First-principles data

| compound | symmetry | system | functional | result | expt. |
|---|---|---|---|---|---|
| GeSiC | P-3m1 | - | r²SCAN+rVV10 | lattice parameter a 3.046 Å; unit cell dimension c 11.03 Å; density 4.224 g/cm^3; mean distance to the closest neighbouring atom 1.913 Å | - |
| hafnium germanate | P-4m2 | - | PBEsol | electron effective mass 0.25 m_0 | - |
| Ba$_{2}$MgAgAl$_{4}$ | C2/m | - | HSE06 | calculated E$_{gap}$ 0.00 eV | - |
| C$_{14}$H$_{24}$Ge$_{2}$ | C2/m | - | HSE06+D3 | calculated E$_{gap}$ 5.73 eV | - |
| Na$_{2}$TlBr$_{3}$ | Immm | - | r²SCAN | calculated minimum direct band gap 3.604 eV | - |
| NbW$_{4}$V$_{5}$ | P4/mmm | with the lattice vectors of NbW$_{4}$Mo$_{5}$ | r²SCAN | mean distance to the closest neighbouring atom 2.725 Å; average of the 8 shortest interatomic distances from the V site 2.746 Å | - |
| MgFePd$_{6}$ | P4/mmm | biaxially strained by -2% in the (001) plane | r²SCAN | total magnetic moment per atom 0.57 μ_B/atom | - |
| lead(II) sulfite | P2$_{1}$/m | - | AM05 | calculated E$_{gap}$ 3.23 eV | - |
| Bi2O2Se | I4/mmm | +1.5% uniaxial strain along [100] | OFR2 | calculated minimum direct band gap 1.322 eV | - |
| WRu$_{2}$Ni$_{3}$Al$_{4}$ | P4mm | +3% [110] uniaxial strain | r²SCAN | mean lateral strain ε$_{lat}$ -0.723 % | - |
| CoIr3 | Pm-3m | -2.4% biaxial strain in the (001) plane | r²SCAN | volume per atom 13.0 Å³ per atom | - |
| HfScIr$_{2}$ | P4/mmm | - | MS-B86bl | DOS within ~0.4 eV of E$_{F}$ 0.685 states/eV per atom | - |
| C12H4Cl4S4 | P21/c | at 4 GPa | mTASK | calculated E$_{gap}$ 2.93 eV | - |
| sulfur(IV) oxide | P2$_{1}$ | - | rev-vdW-DF2 | volume per atom 17.7 Å³ per atom | SO2 (Aea2): volume 18.45 Å³/atom (143 K, diffraction) |
| La6AgAuO12 | C2/m | -4.5% biaxial strain in the (001) plane, other dimensions held | HSE06 | mean distance to the closest neighbouring atom 2.125 Å; shortest center-to-vertex distance in the Ag coordination polyhedron 1.943 Å; first-shell Ag bond distance (max.) 1.943 Å | - |
| BaCa$_{2}$GaO$_{4}$F | I4/mcm | with the lattice vectors of BaSr$_{2}$GaO$_{4}$F | HLE17 | calculated minimum direct band gap 4.699 eV | - |